Calculated properties

compound & symmetry & case & functional & remark & V/N [Å^3/atom] & lab value \\
\hline
K2PdO2 & Immm & - & PBEsol & - & 16.9 & - \\
In$_2$GaN$_3$ & No. 36 & - & PBEsol & - & 14.0 & - \\
ordered In$_{0.5}$Ga$_{0.5}$S$_{0.5}$Se$_{0.5}$ & No. 187 & -2% [0001] uniaxial strain & SevenNet-0+D3(BJ) (machine-learned potential) & - & 25.4 & - \\
CoNiSi4 & R-3m & +2% biaxial strain in the (0001) plane & GFN1-xTB (tight binding) & - & 14.5 & - \\
ordered Sn$_{0.5}$Ge$_{0.5}$ & No. 216 & - & revPBE & - & 30.6 & - \\
ordered Hf$_{0.5}$Zr$_{0.5}$Se$_2$ & No. 7 & - & SevenNet-0 (machine-learned potential) & - & 23.6 & - \\
ordered MgSe$_{0.25}$Te$_{0.75}$ & No. 156 & ε$_{biax}$ = -0.5% in the (0001) plane & PET-MAD-S 1.6 (machine-learned potential) & - & 31.6 & - \\
LiAgAu2Br8 & P-1 & - & PBE+D3(BJ) & - & 26.7 & - \\
SnGeBi$_2$Se$_5$ & No. 160 & - & LDA & - & 26.9 & - \\
SnGe6SeTe6 & Cm & +1.5% uniaxial strain along [100] & PBE & - & 28.5 & - \\
In & Cmce & - & r2SCAN & - & 28.5 & In (I4/mmm): volume 25.49 Å³/atom (diffraction) \\
PdPtGeSi & No. 6 & - & MACE-MPA-0 (machine-learned potential) & - & 15.8 & - \\
Os$_4$Hg$_3$Si$_3$ & No. 12 & - & PBEsol & - & 17.0 & - \\
Ag4CTe6O & P-62m & - & PBE+D3 & - & 24.6 & - \\
2H-BaMnO$_3$ & No. 194 & external pressure of 4.5 GPa & PET-OMat-S+D3(BJ) (machine-learned potential) & not the ground state & 13.4 & BaMnO3 (P63/mmc) at ambient pressure: volume 13.54 Å³/atom (diffraction) \\
Zr3Ge3N8 & R3 & +2% biaxial strain in the (0001) plane & PET-MAD-S 1.6 (machine-learned potential) & - & 13.0 & - \\
SnGeSeTe & R3m & -3% biaxial strain in the (0001) plane & PBEsol & - & 25.6 & - \\
ordered Cd$_{0.5}$Zn$_{0.5}$S & No. 156 & - & PET-OMAD-S (machine-learned potential) & - & 21.9 & - \\
BaPO3 & P21/c & - & PET-OMAD-S (machine-learned potential) & - & 17.6 & - \\
wurtzite GaN & P63mc & +1.6% biaxial strain in the (10-10) plane & PBE & - & 12.0 & unstrained GaN (P63mc): volume 11.52 Å³/atom (diffraction) \\
V$_2$O$_5$ & No. 139 & external pressure of 7.5 GPa & PET-OMat-S (machine-learned potential) & - & 15.1 & V2O5 (Pmmn) at ambient pressure: volume 12.65 Å³/atom (diffraction) \\
Sn2Ge5Si & Aem2 & - & LDA & - & 24.8 & - \\
Ag$_4$Cu$_5$Sn$_2$Sb & No. 8 & ε$_{biax}$ = -4.5% in the (001) plane & PBEsol & - & 15.7 & - \\
Zn$_3$InAlO$_6$ & No. 160 & ε$_{biax}$ = -3% in the (0001) plane & PBEsol & - & 11.1 & - \\
PbFCl-type BiOBr & - & ε$_{biax}$ = +0.8% in the (001) plane & PBE+D3(BJ) & - & 21.0 & unstrained BiOBr (P4/nmm): volume 20.64 Å³/atom (diffraction) \\
FeF3 & Pm-3m & -0.8% biaxial strain in the (001) plane & PBE+U & - & 14.5 & unstrained FeF3 (R-3c): volume 12.98 Å³/atom (diffraction) \\
HfZr$_5$N$_6$ & No. 187 & - & PET-OMAD-S (machine-learned potential) & - & 11.7 & - \\
PdPb$_2$ & No. 140 & ε$_{biax}$ = +1.5% in the (001) plane & PET-OMat-S (machine-learned potential) & - & 24.8 & unstrained PdPb2 (I4/mcm): volume 22.95 Å³/atom (diffraction) \\
KTaO$_3$ & No. 62 & - & r2SCAN & - & 15.2 & KTaO3 (Pm-3m): volume 12.69 Å³/atom (298 K, diffraction) \\
ordered Ca$_{0.5}$Sr$_{0.5}$ZrO$_3$ & No. 38 & - & SevenNet-0+D3(BJ) (machine-learned potential) & - & 14.5 & - \\
CoAl & No. 198 & ε$_{biax}$ = +3% in the (111) plane & PET-MAD-S 1.6 (machine-learned potential) & - & 12.3 & - \\
VPtTe$_4$ & No. 10 & - & PBEsol & - & 24.9 & - \\